K₂CdThTe₄ (P2/m); DSH; calculated band gap 1.9 eV
AgBaOH (P4/nmm); sX-LDA; calculated band gap 0.0 eV
LaPd₂Ga (P6₃/mmc); HSE06; calculated band gap 0.0 eV
Al₃As₃Si₃Se₂S (P31m); DD-RSH-CAM; calculated band gap 2.0 eV
Cd₂Zn₂S₃Se (R3m); HSE06; calculated band gap 2.2 eV
CsKZrF₆ (P312), ε_biax = -4.5% in the (101̄0) plane, all other strains zero; HSEsol; calculated band gap 9.1 eV
Hg₆SSe₄Te (P3m1); HSE06; calculated band gap 0.0 eV
KNaSn₂Cl₆ (R3); B3PW91; calculated band gap 4.5 eV
LiTaO2 (P63/mmc); MN12-SX; calculated band gap 2.8 eV
Y₂AlInI₈ (P1̄); HSE06; calculated band gap 1.4 eV
Ga₃Al₂AsSb₄ (R3m), -1.6% [0001] uniaxial strain; PBEsol; calculated band gap 0.0 eV
VHfWC₃ (P3̄m1); HISS+SOC; calculated band gap 0.0 eV
Bi₂TeO₆ (Ccce), in the unit cell of Bi₂SeO₆; DD-RSH-CAM+SOC; calculated band gap 3.0 eV
Ti₆Hf₂NbIn₃ (Cmmm); HISS; calculated band gap 0.0 eV
Hf₂ZrSe₄S₂ (Cm); mBEEF; calculated band gap 1.0 eV
2H-MoTe₂, -1.5% [11̄00] uniaxial strain; r2SCAN0; calculated band gap 1.9 eV; vs experiment: unstrained MoTe2 (2H hexagonal, P63/mmc): band gap 0.83 eV
Li₂CS₃ (P2₁/m); HSE06+D3(BJ); calculated band gap 2.2 eV
Cd₃Hg₃SeTe₅ (Pmm2); r2SCAN; calculated band gap 0.2 eV
La2Rh4NiPdB2 (I4/mmm); v2-sregTM; calculated band gap 0.0 eV
AgSb₃S₆ (C2/m); HSE06; calculated band gap 0.4 eV
W₂Cu (Fmmm); r2SCAN-L; calculated band gap 0.0 eV
Sc₂ZnGeN₄ (I4̄), biaxially strained by +0.8% in the (110) plane; HISS; calculated band gap 4.5 eV
Hf₅BN₄ (I4/m), P = 6 GPa; AM05; calculated band gap 0.0 eV
YZn₂Si (Amm2); HSE06; calculated band gap 0.0 eV
AlIn₂Se₂S₂ (C2/m); HSE03; calculated band gap 0.0 eV
wolframite-type ZnMoO₄, -1.5% [001] uniaxial strain; LC-ωPBE; calculated band gap 9.2 eV; vs experiment: unstrained ZnMoO4 (wolframite, P2/c): band gap 3.22 eV
TaNiGa (F4̄3m), biaxially strained by -1% in the (001) plane; MS-PBEl; calculated band gap 0.2 eV
Si₅C₃ (I4̄2m), +3% [001] uniaxial strain; SCAN; calculated band gap 0.4 eV
K₂GeCl₆ (I4/m), [100]–[001] shear strain: +1.5%; r2SCAN; calculated band gap 2.4 eV
ordered In₀.₈Al₀.₂As (I4̄m2); LC-ωPBE; calculated band gap 5.0 eV
ZnIn₂GeO₆ (R3̄); PBEsol; calculated band gap 1.3 eV
TiO2 (Fd-3m); PBEsol+U; calculated band gap 3.5 eV; vs experiment: TiO2 (phase not stated): band gap 3.0 eV (298 K)